HSE06 gives Ga2AlAs3 (space group I-4m2, tetragonal) (at 1.5 GPa) a calculated smallest direct gap of 1.908 eV.
MACE-MPA-0 (machine-learned potential) gives Ba3OS2 (space group P-3m1, trigonal) (+0.8% uniaxial strain along [1-100]) (remark: without LO-TO splitting) a top optical phonon of 295 cm⁻¹.
PET-MAD-S 1.6 (machine-learned potential) gives Sc2SbS (space group R3m, rhombohedral) a bulk modulus of 72 GPa.
optB86b-vdW gives LaNiCu2 (space group R-3m, rhombohedral) a volume of 18.0 Å³ per atom.
LDA gives LiTiRuSb (space group F-43m) an energy of formation of -0.60 eV per atom.
r2SCAN+SOC predicts that SrScS2Cl (space group C2/m, monoclinic) has a mean electron mass of 0.74 electron masses.
As measured, MgO2 (Pa-3) has an optical gap of 4.41 eV (nanostructure, UV-Vis absorption). r2SCAN predicts that pyrite-type magnesium dioxide (-4.5% biaxial strain in the (001) plane) has a calculated band gap of 4.69 eV.
In experiments on LaCuOS (P4/nmm), the volume is 17.00 Å³/atom (diffraction). LDA predicts that LaCuOS (lanthanum copper oxysulfide) (space group P4/nmm, tetragonal) has a volume of 15.8 Å³ per atom.
SevenNet-0 (machine-learned potential) gives Al2Si2S3O3 (space group P1, triclinic) (remark: doubtful: the cell and its end members may not have kept one structure) an energy of mixing from AlSiO3 and AlSiS3 in the P-31m structure of 96.02 meV/atom.
PBEsol predicts that ScHfZr2 (space group P4/mmm) has a density of states within about 0.2 eV of the Fermi level of 1.407 states/eV per atom, a mean Fermi velocity of 3.428 10⁵ m/s, a shear modulus (Hill average) of 41.27 GPa, a Young's modulus (Hill average) of 107.2 GPa, an elastic constant C11 of 126.6 GPa and an elastic constant C12 of 68.81 GPa.
When SnO2 (P42/mnm) is measured, the volume is 11.91 Å³/atom (diffraction). PBEsol gives rutile stannic oxide a volume of 12.2 Å³ per atom.
PBEsol gives Cu2CdSiS2TeSe (space group P1, triclinic) a mean electron mass of 0.11 electron masses.
PET-OMat-S (machine-learned potential) predicts that CaNiCuSi (space group P63mc) (remark: without LO-TO splitting) has a top optical phonon of 358 cm⁻¹.
HSE06 gives Zn2Sn2PAs3 (space group C2, monoclinic) an energy of formation of -0.27 eV per atom.
PBEsol gives Al2CO (aluminium monoxycarbide) (space group R-3m, rhombohedral) (+1.5% biaxial strain in the (10-10) plane) a calculated band gap of 0.39 eV.
PBEsol+DMFT gives MnFe2Al (space group Fm-3m, cubic) (on the lattice of MnFe2Ga) a calculated band gap of 0.00 eV.